Computed values

[DFT (LDA)] LiHg2InS4 (space group I-4): direction-averaged hole mass mh (harmonic mean) = 0.319 m_0
[DFT-PBEsol] CeSnO4 (space group R-3m), 2 + 2 superlattice: G_VRH = 65.94 GPa, aggregate Young's modulus Y (VRH) = 177.7 GPa, ν (Hill average) = 0.347, longitudinal acoustic velocity (polycrystalline average) = 6.177 km/s, polycrystalline shear wave velocity = 2.989 km/s, θD from the mean sound velocity = 435.6 K
[HSE12s] NpAlGa (space group P6/mmm), 2/2 SL: D(E) averaged from about 0.4 eV below to about 0.4 eV above EF = 0.573 states/eV per atom, DOS spin polarization near EF = 23.14 %, largest local spin magnetic moment μ_spin = 3.768 μ_B
[PET-OMAD-S (machine-learned potential)] Zn2SnGeAs4 (space group I-4), 1 + 1 superlattice (remark: doubtful: a label or description may not fit the structure that was computed): G_VRH = 32.73 GPa, aggregate Young's modulus Y (VRH) = 83.31 GPa, Γ-point frequency of the computational cell's topmost phonon branch = 254.1 cm-1
[DFT-PBEsol] TaNbCo3Ru (space group P2/c), 2/2 SL: ρ_calc = 11.80 g/cm^3, average nearest-neighbor distance ⟨dNN⟩ = 2.507 Å, cell length a = 4.839 Å, unit cell dimension b = 9.483 Å, c = 8.206 Å, cell angle beta (conventional cell) = 124.4 °
[DFT (LDA)] YScAu2Cd2 (space group P4/mmm), 1/1 SL (remark: doubtful: it includes the strain energy of another functional's geometry): formation energy from the elements = -0.56 eV atom⁻¹
[SevenNet-l3i5 (machine-learned potential)] Zr3Pt2Ni (space group P21/m): G_VRH = 26.48 GPa, aggregate Young's modulus Y (VRH) = 74.93 GPa, Γ-point frequency of the computational cell's topmost phonon branch = 193.1 cm-1, ν (Hill average) = 0.415, longitudinal acoustic velocity (polycrystalline average) = 4.112 km/s, polycrystalline shear wave velocity = 1.570 km/s
[DFT (r2SCAN)] TiPdGe (space group Pnma) (remark: doubtful: the average over energy may be far from the value at the Fermi level itself, and can even change the other way): D(E) averaged from about 0.4 eV below to about 0.4 eV above EF = 0.413 states/eV per atom
[WC] WV4 (space group I4/m) (remark: doubtful: it includes the strain energy of another functional's geometry): formation energy from the elements = -0.03 eV atom⁻¹
[rVV10] Sc2BiSb (space group P3m1), 2/2 SL: D(E) averaged from about 0.4 eV below to about 0.4 eV above EF = 0.276 states/eV per atom
[DFT-PBEsol] SnPbTe2 (space group P4/mmm), 3/3 SL: volume = 32.3 Å^3/atom
[vdW-DF3-opt2] zinc blende mercury selenide: volume = 29.9 Å^3/atom; vs experiment: volume 28.07 Å³/atom (diffraction)
[DFT (LDA)] NbWFe2Co8 (space group P-4m2), 1/1 SL (remark: doubtful: it includes the strain energy of another functional's geometry): formation energy from the elements = -0.05 eV atom⁻¹
[PET-OMat-S+D3(BJ) (machine-learned potential)] Cs2AuCuTeSe (space group Cm), 1/1 SL: θD from the mean sound velocity = 103.5 K
[DFT-PBEsol] CaMgPN3 (space group Cm), 1 + 1 superlattice: formation energy from the elements = -1.07 eV atom⁻¹
[DFT (r2SCAN)] NaLiB2C2 (space group P-3m1), 3/3 SL: ρ_calc = 2.462 g/cm^3, average nearest-neighbor distance ⟨dNN⟩ = 1.899 Å, cell length a = 2.774 Å, c = 22.95 Å, average distance between Li and its 12 nearest neighbours = 2.369 Å, average distance between Na and its 12 nearest neighbours = 2.624 Å
[DFT (r2SCAN)] Pd3CuAgSb (space group Pmmm), 1 + 1 superlattice: ρ_calc = 10.75 g/cm^3, average nearest-neighbor distance ⟨dNN⟩ = 2.730 Å, cell length a = 3.807 Å, unit cell dimension b = 4.117 Å, c = 12.07 Å, average distance between Ag and its 12 nearest neighbours = 2.826 Å
[OFR2] BaAu2Al2 (space group P4/nmm): theoretical band gap Eg = 0.00 eV
[DFT (LDA)] Cd4MgHgSe4Te2 (space group Pmm2), 1 + 1 superlattice (remark: doubtful: the gap is so narrow that the bands may be crossed or inverted): theoretical band gap Eg = 0.14 eV
[mBEEF] Fe3Pd4Ni (space group I4/mmm): net magnetization = 1.47 Bohr magnetons per atom
[rVV10] Te2Se, ultrathin sheet, parallel bilayer, Te-on-Te stacking (remark: doubtful: a label or description may not fit the structure that was computed): theoretical lowest direct bandgap = 0.679 eV
[DFT-PBEsol] Cr2HfZrTa2C6 (space group Pmm2), 1/1 SL: D(E) averaged from about 0.4 eV below to about 0.4 eV above EF = 0.454 states/eV per atom, DOS spin polarization near EF = 38.67 %, largest local spin magnetic moment μ_spin = 1.929 μ_B
[DFT (LDA)] LiSePS (space group Pm) (remark: doubtful): R(589 nm) = 47.69 %, extinction coefficient at 589 nm = 2.579
[rMS-RPBEl] Mg2RuAg (space group P4/mmm): D(E) averaged from about 0.4 eV below to about 0.4 eV above EF = 0.512 states/eV per atom
[DFT-PBEsol] La2CoNi (space group P-3m1), 3/3 SL: volume = 21.6 Å^3/atom
[SG4] CaRhSi (space group P4/nmm): volume = 19.2 Å^3/atom
[SOGGA] ZnCrN2 (space group P63mc): theoretical band gap Eg = 0.00 eV
[DFT (r2SCAN)] NbPd2 (space group Immm): D(E) averaged from about 0.4 eV below to about 0.4 eV above EF = 0.602 states/eV per atom
[DFT-PBEsol] SnPbMg2Se2Te2 (space group P3m1), 1/1 SL: direction-averaged hole mass mh (harmonic mean) = 0.556 m_0
[MS1] TiIrRh (space group P2/m), 1 + 1 superlattice (remark: doubtful: it includes the strain energy of another functional's geometry): formation energy from the elements = -0.78 eV atom⁻¹
[DFT (r2SCAN)] RbO (space group Cmce): optical transition energy (median) = 10.54 eV
[MACE-MPA-0 (machine-learned potential)] PdZnO2 (space group R-3m): volume = 12.2 Å^3/atom